Simulation summary

At the DFT-PBEsol level, Cs2HgTe (Fm-3m, #225) shows a ν_H of 0.286, a polycrystalline longitudinal elastic wave velocity v_l of 1.995 km/s, a v_t (polycrystal) of 1.092 km/s and a Debye temperature Θ_D from the average sound velocity of 103.8 K.

At the DFT-PBEsol level, NaI (Fm-3m, #225) shows a ν_H of 0.272, a polycrystalline longitudinal elastic wave velocity v_l of 2.802 km/s, a v_t (polycrystal) of 1.567 km/s and a Debye temperature Θ_D from the average sound velocity of 162.4 K. As measured, it has a Poisson's ratio of 0.27 (cubic, polycrystal, 293 K), a longitudinal speed of sound of 2.72 km/s (298 K), a transverse speed of sound of 1.518 km/s (NaCl structure, polycrystal, derived from elastic constants and density, VRH average) and a Debye temperature of 163.2 K (calorimetric, limit at 0 K).

According to DFT-PBE, L12 Ag3In (Pm-3m, #221) has a ν_H of 0.382, a polycrystalline longitudinal elastic wave velocity v_l of 3.347 km/s, a v_t (polycrystal) of 1.464 km/s and a Debye temperature Θ_D from the average sound velocity of 184.6 K.

According to DFT-PBE, RbH (Fm-3m) (on the lattice of CsH) has a ν_H of 0.110, a polycrystalline longitudinal elastic wave velocity v_l of 2.463 km/s, a v_t (polycrystal) of 1.631 km/s and a Debye temperature Θ_D from the average sound velocity of 165.2 K.

According to DFT-PBE, ordered Ge0.5Si0.5O2 (F-43m, #216) has a ν_H of 0.355, a polycrystalline longitudinal elastic wave velocity v_l of 8.727 km/s, a v_t (polycrystal) of 4.140 km/s and a Debye temperature Θ_D from the average sound velocity of 517.8 K.

According to DFT (LDA), RbAlO2 (Fd-3m, #227) has a ν_H of 0.323, a polycrystalline longitudinal elastic wave velocity v_l of 6.484 km/s, a v_t (polycrystal) of 3.315 km/s and a Debye temperature Θ_D from the average sound velocity of 441.1 K.

At the DFT-PBE level, zinc-blende GaN shows a ν_H of 0.253, an empirical-model Hv of 15.28 GPa, a polycrystalline longitudinal elastic wave velocity v_l of 7.205 km/s, a v_t (polycrystal) of 4.143 km/s and a Debye temperature Θ_D from the average sound velocity of 601.8 K. When it is measured, the Knoop hardness is 17.95 GPa (zincblende). When GaN (P63mc) is measured, the Poisson's ratio is 0.18 (single crystal, 298 K), the longitudinal speed of sound is 7.799 km/s (single crystal, average of measured single-crystal elastic constants), the transverse speed of sound is 4.444 km/s (single crystal, average of measured single-crystal elastic constants) and the Debye temperature is 600 K (298 K).

According to RPBE, GeZrO3 (Pm-3m, #221) has a ν_H of 0.305, a polycrystalline longitudinal elastic wave velocity v_l of 7.160 km/s, a v_t (polycrystal) of 3.795 km/s and a Debye temperature Θ_D from the average sound velocity of 519.2 K.